Calculated properties

1. TiTa$_{2}$Si$_{6}$ (space group C222): GGA-PBEsol volume 14.1 Å³/atom
2. SnNiCuAg (space group F$\bar{4}$3m): GGA-PBEsol volume 14.8 Å³/atom
3. Ba2ZnSb2 (space group Ibam), +1% biaxial strain in the (001) plane: GGA-PBE volume 36.6 Å³/atom; vs observed: unstrained Ba2ZnSb2 (Ibam): volume 35.37 Å³/atom (200 K, diffraction)
4. LaNbO$_{4}$ (lanthanum niobate) (space group P$\bar{4}$m2), external pressure of 6 GPa: GGA-PBE volume 12.5 Å³/atom; vs observed: LaNbO4 (C2/c) at ambient pressure: volume 13.95 Å³/atom (diffraction)
5. Al$_{2}$YLuO$_{6}$ (space group P4/mmm), external pressure of 6 GPa: AM05 volume 9.6 Å³/atom
6. ZrTaTi6Si8 (space group Pmm2), at 8 GPa: r²SCAN volume 14.3 Å³/atom
7. orthorhombic molybdenum digermanide: SevenNet-l3i5 (machine-learned potential) volume 16.1 Å³/atom; vs observed: volume 15.65 Å³/atom (diffraction)
8. YSc2N3 (space group P-3m1), -0.5% biaxial strain in the (0001) plane: GGA-PBEsol volume 12.1 Å³/atom
9. HfSSe (space group P3m1), biaxial ε$_{∥}$ = -3%, (0001) plane: PBE+D3(BJ) volume 21.7 Å³/atom
10. FeNaCs$_{2}$F$_{6}$ (space group Fm$\bar{3}$m): GGA-PBEsol volume 16.5 Å³/atom; vs observed: volume 16.68 Å³/atom (diffraction)
11. In$_{4}$PAsSb$_{2}$ (space group I$\bar{4}$): MACE-MPA-0 (machine-learned potential) volume 31.7 Å³/atom
12. KBiTiO4 (space group P4/nmm): GGA-PBEsol volume 13.8 Å³/atom
13. CdHgSe$_{2}$ (space group P3m1), external pressure of 1 GPa: GGA-PBE volume 29.6 Å³/atom
14. TiHfB$_{4}$ (space group P6/mmm): LAK volume 9.3 Å³/atom
15. Co$_{4}$WMo (space group F$\bar{4}$3m): GGA-PBEsol volume 11.6 Å³/atom
16. SnHfO$_{4}$ (space group P4/mmm), external pressure of 12 GPa: PET-OMat-S+D3(BJ) (machine-learned potential) volume 10.5 Å³/atom